r2SCAN run on rhombohedral TiTe2 (space group R-3m, #166) finished: intrinsic resistivity at 300 K = 91 μΩ·cm; vs measured: TiTe2 (P-3m1): resistivity = 439 μΩ cm (single crystal, 295 K)
r2SCAN run on CrSi2-type NbGe2 finished: intrinsic resistivity at 300 K = 57 μΩ·cm; vs measured: resistivity = 67 μΩ cm (CrSi2 type, 298 K)
r2SCAN run on cubic Ti3ZrN4 (space group Pm-3m, #221) finished: intrinsic resistivity at 300 K = 22 μΩ·cm
r2SCAN run on rhombohedral AlZn (space group R-3m, #166) finished: intrinsic resistivity at 300 K = 4 μΩ·cm